DFT results

formula, symmetry, system, theory, remark, result, observed
Mn3Ge, Pm-3m, on the lattice of Ni3Ge, RPBE, -, net magnetic moment μ 1.3 Bohr magnetons per atom, "unstrained Mn3Ge (D0_22, I4/mmm): saturation moment per atom = 0.23 μB (298 K, composition Mn3.4Ge)"
VNb₂N₃, "P6̄m2, #187", at 16 GPa, DFT-LDA, -, DOS within ~0.2 eV of EF 0.151 states/eV per atom, -
ordered SrHf₀.₅Ti₀.₅O₃, "P4/mmm, #123", +1% axial strain in the [100] direction, r2SCAN meta-GGA, -, atomic volume 13 Å3/atom, -
GaFe₃Mn₃Ge, "P4mm, #99", "under biaxial strain of +2.25% in the (001) plane, other dimensions fixed", r2SCAN meta-GGA, -, net magnetic moment μ 2.1 Bohr magnetons per atom, -
TaVCo4, F-43m, -2.4% uniaxial strain along [001], DFT (PBEsol), -, atomic volume 12 Å3/atom, -
cadmium(II) chloride, -, "nanosheet, strained -1% along both in-plane axes", MACE-MPA-0 (machine-learned potential), -, "energy difference ΔE with respect to the unstrained lattice 1.000 meV per atom; average in-plane stress σ2D (+ tensile, − compressive) -0.359 N/m", -
ReWO₆, "P4/mmm, #123", -, DFT (PBE), doubtful, ΔEf -1.9 eV atom⁻¹, -
Ni₅Te₈, "P3̄m1, #164", +0.8% (112̄0) biaxial strain, DFT (PBE), -, relative change in the (112̄0) interplanar spacing -0.592 %, -
Co₃Fe, "Pmm2, #25", -, TPSS, -, DOS within ~0.2 eV of EF 1.051 states/eV per atom; ⟨vF⟩ 2.344 10⁵ m/s; degree of spin polarisation around EF -65.79 %; largest on-site spin moment 2.431 Bohr magnetons, -
CrTaCN, "P3m1, #156", -, r2SCAN meta-GGA, -, ΔEf -0.4 eV atom⁻¹, -
GeZnSnO₄, "Pmma, #51", -, MACE-MPA-0 (machine-learned potential), -, "Hill shear modulus 44.08 GPa; E_Hill 119.0 GPa; Poisson's ratio (Voigt–Reuss–Hill average) 0.349; polycrystalline longitudinal elastic wave velocity vl 5.810 km/s; speed of sound (shear waves, polycrystal) 2.796 km/s; θD^el 393.1 K", -
K2AgAsI6, Fm-3m, at 2 GPa, DFT (PBE), -, cell length a 11.42 angstrom; crystallographic density Dx 4.561 g cm⁻³; average nearest-neighbor distance 3.073 angstrom, -
ordered ZnS₀.₄Se₀.₄Te₀.₂, "I4̄m2, #119", -, DFT (PBEsol), -, bulk modulus K 66 GPa, -
Si₅Ge₂CSn₂, "Imm2, #44", at 6 GPa, DFT (PBE), -, electronic density of states at the Fermi level N(EF) 0.123 states/eV per atom, -
ordered In₀.₅Al₀.₅P₀.₅Sb₀.₃₇₅As₀.₁₂₅, "R3m, #160", "under biaxial strain of +1% in the (0001) plane, other dimensions fixed", DFT (PBE), -, lowest zone-center optical phonon frequency (negative if imaginary) 48.51 cm⁻¹, -
palladium silicide, "Pnnm, #58", at 10 GPa, DFT (PBEsol), doubtful: it relaxed to a cell whose proportions differ from the given one's by over 8%, DOS within ~0.4 eV of EF 0.420 states/eV per atom, -
ZnO, -, sheet, DFT (PBEsol), -, E_vac − E_CBM 3.5 eV, -
Ga₂PBr, "R3m, #160", -, rev-vdW-DF2, -, electron band mass 0.40 m₀, -
VTiHf₂N₄, "Cmmm, #65", +2% (001) biaxial strain, DFT (PBEsol), -, cell length a 6.275 angstrom; unit-cell parameter b 8.869 angstrom; c 3.046 angstrom; crystallographic density Dx 10.03 g cm⁻³; average nearest-neighbor distance 2.186 angstrom; smallest first-neighbour distance of hafnium 2.187 angstrom, -
VGe₂Sb, "P3m1, #156", at 6 GPa, r2SCAN+rVV10, -, DOS within ~0.4 eV of EF 0.596 states/eV per atom, -
TiSSe, -, nanosheet, DFT (PBEsol), -, work function 5.5 eV, -
NbSe2, -, sheet, DFT (PBE), -, DOS within ~0.2 eV of EF 0.875 states/eV per atom, -
matlockite-type BaFBr, P4/nmm, "+2.4% uniaxial strain along [110], other dimensions held", HSE06 hybrid DFT, -, calculated bandgap 6.1 eV, unstrained BaFBr (P4/nmm): optical gap = 7.6 eV (excitation spectrum threshold)
HgNaP, "P6₃mc, #186", fixed NaSnP cell, PET-OMAD-S (machine-learned potential), -, single-crystal elastic constant C11 -35.61 GPa; single-crystal elastic constant C12 -26.05 GPa; single-crystal elastic constant C13 24.53 GPa; single-crystal elastic constant C33 2.43 GPa; single-crystal elastic constant C44 -0.98 GPa, -